Simulation summary

1. hexagonal lanthana in #164, under uniaxial strain of +2% in the [112̄0] direction, other dimensions fixed: PBE0@PBE computed energy band gap 6.39 eV [lab value: unstrained La2O3 (hexagonal, P-3m1): band gap 5.8 eV]
2. Cs4NaLiB2P4 in Cm: DD-RSH-CAM computed energy band gap 2.96 eV
3. WSe₃ (tungsten triselenide) in #127: HSE06@PBE computed energy band gap 1.00 eV
4. LaAu2SbAs in P4/nmm: hybrid DFT (HSE06) computed energy band gap 0.00 eV
5. lead tin magnesium telluride Pb₂SnMgTe₄ in #12: DFT (r2SCAN) computed energy band gap 0.53 eV
6. Mo3Rh4Ni in Cmm2: hybrid DFT (HSE06) computed energy band gap 0.00 eV
7. lanthanum nickel palladium nitride La₄NiPdN₄ in #65, biaxial ε∥ = +3.6%, (001) plane: hybrid DFT (HSE06) computed energy band gap 0.00 eV
8. YLu2Ag3 in P4/mmm: DFT (r2SCAN) computed energy band gap 0.00 eV
9. intermetallic Mg₄Pd₃Cu in #63: hybrid DFT (HSE06) computed energy band gap 0.00 eV
10. C₁₀F₄N₄S₄ in #14: HSE03 computed energy band gap 1.93 eV
11. ordered In₀.₅Ga₁.₅Al₂NP₃ in #8, shear strain of +1.2% between the [100] and [010] directions: hybrid DFT (HSE06) computed energy band gap 0.00 eV
12. Ta3CrW2C3 in P3m1, on the lattice of Ta3NbW2C3: DFT (r2SCAN) computed energy band gap 0.00 eV
13. FeGa in Pm-3m: rSCAN computed energy band gap 0.00 eV
14. Co₈InSiAl₆ in #69: DFT (r2SCAN) computed energy band gap 0.00 eV
15. Pb₃ZnSSe₃ in #38, at 1.5 GPa: DFT (r2SCAN) computed energy band gap 0.58 eV
16. lead tin zinc telluride PbSnZn₂Te₄ in #156: HSE12 computed energy band gap 0.93 eV
17. NdBiO₂Te in #11: DFT (PBEsol) computed energy band gap 0.32 eV
18. nickel sodium manganese oxide NiNa₂Mn₂O₆ in #146, at the lattice parameters of NiAg₂Mn₂O₆: B1WC computed energy band gap 2.99 eV
19. C2H6Se6 in P21/c, -1.5% uniaxial strain along [010]: PBE0 computed energy band gap 2.04 eV
20. HBr phase III in Cmc21, -1.2% biaxial strain in the (001) plane: GW (G0W0@PBE) computed energy band gap 7.11 eV
21. potassium sodium lanthanum fluoride K₂NaLaF₆ in #87: DFT (PBEsol) computed energy band gap 6.15 eV
22. Na₃Sr₃Sb₂Bi in #189: hybrid DFT (HSE06) computed energy band gap 1.21 eV
23. strontium tantalum titanium oxide Sr₃Ta₂TiO₉ in #164: DFT (r2SCAN) computed energy band gap 0.00 eV
24. simple cubic tin: hybrid DFT (HSE06) computed energy band gap 0.00 eV [lab value: Sn (Fd-3m): band gap 0 eV (at an unstated temperature)]